DFT results

At the PBE+D3 level, orthorhombic Pb2O3 (lead sesquioxide) (space group Cmcm, orthorhombic) shows a volume of 15.9 Å³ per atom. In the lab, Pb2O3 (P21/c) shows a volume of 15.28 Å³/atom (diffraction).
At the SevenNet-l3i5 (machine-learned potential) level, orthorhombic perovskite magnesium metagermanate shows a modulus of rigidity (Hill average) of 105.8 GPa, a VRH-averaged elastic modulus E of 266.7 GPa, a Hill-averaged Poisson ratio of 0.261, a speed of sound (longitudinal, polycrystalline) of 8.056 km s⁻¹, a polycrystalline transverse sound velocity of 4.580 km s⁻¹ and a Debye characteristic temperature from elastic data of 714.5 K. Experimentally, MgGeO3 (ilmenite structure, R-3) has a longitudinal speed of sound of 7.97 km/s (polycrystal) and a transverse speed of sound of 4.21 km/s (polycrystal).